Cu2YLaO4 in P2/m; PBEsol+U; mean atomic volume: 16 Å^3/atom
Zn2CaP2 in P-3m1; GGA-PBEsol (remark: without LO-TO splitting); maximum zone-center phonon frequency (no LO-TO splitting): 298 cm-1
AlSb; GGA-PBEsol; bulk modulus B: 54 GPa [observed: bulk modulus = 57 GPa (zincblende, EDXD)]
WVGe2Si2 in P4/mmm; GGA-PBEsol; lowest ω_opt(Γ) (< 0 if imaginary): 139.3 cm-1; ρab (phonon-limited, 300 K): 14.92 μΩ·cm; phonon-limited resistivity along the c axis at 300 K: 46.26 μΩ·cm; total EPC strength λ: 0.174; 300 K electron mean free path: 11.46 nm
SrCd2Sb2 in P-3m1; GGA-PBE; mean atomic volume: 31 Å^3/atom [observed: volume = 30.04 Å³/atom (diffraction)]
AlB2-type MgB2 in P6/mmm, -1.6% (11-20) biaxial strain; GGA-PBEsol (remark: without LO-TO splitting); maximum zone-center phonon frequency (no LO-TO splitting): 707 cm-1
ordered Si0.5Ge0.5 in P-3m1, +3% (0001) biaxial strain; WC; computed bandgap: 0.0 eV [observed: Si0.5Ge0.5 (alloy, amorphous): optical gap = 1.43 eV (film, hydrogenated a-Si,Ge:H, about 50 at.% Ge, magnetron sputtered, Tauc plot)]
BaBr2 in Pnma, on the lattice of BaCl2; GGA-PBEsol; mean NN distance: 3.099 Å; Br-site bond distance averaged over the first neighbor shell: 3.394 Å
anatase (TiO2), +2% biaxial (001) strain at constant perpendicular cell length; GGA-PBE; hole effective mass (harmonic mean over directions): 1.489 m0; strain energy per atom: 11.99 meV atom⁻¹; average in-plane stress (σxx + σyy)/2 (tensile > 0): 8.355 GPa [observed: unstrained TiO2 (anatase, I41/amd): hole mass = 0.8 m_e (298 K)]
Al2InN3 in P-3m1; GGA-PBEsol; calculated density: 6.011 g/cm3; mean NN distance: 2.096 Å; lattice parameter along the a axis: 3.003 Å; lattice parameter c: 7.454 Å; avg. NN distance at the In site (6 neighbors): 2.268 Å
B2 AlNi, P = 7.5 GPa; GGA-PBE; mean atomic volume: 12 Å^3/atom [observed: AlNi (Pm-3m) at ambient pressure: volume = 11.96 Å³/atom (diffraction)]
Nb2IrCu in Pmm2; PET-OMat-S (machine-learned potential); lowest ω_opt(Γ) (< 0 if imaginary): 49.16 cm-1
vacancy-ordered double perovskite Cs2PtBr6 in Fm-3m; GGA-PBEsol; mean atomic volume: 33 Å^3/atom
ordered Ge0.25Si0.75 in P-4m2, +3.6% (110) biaxial strain; GGA-PBE; mean atomic volume: 22 Å^3/atom
NiK2F6 in Fm-3m; GGA-PBEsol; VRH shear modulus G: 12.14 GPa; Hill-averaged Young's modulus: 31.08 GPa; elastic constant C11: 38.53 GPa; elastic constant C12: 16.04 GPa; elastic constant C44: 12.77 GPa
Al3PAs2 in P3m1; PET-OMat-S+D3(BJ) (machine-learned potential); mean atomic volume: 22 Å^3/atom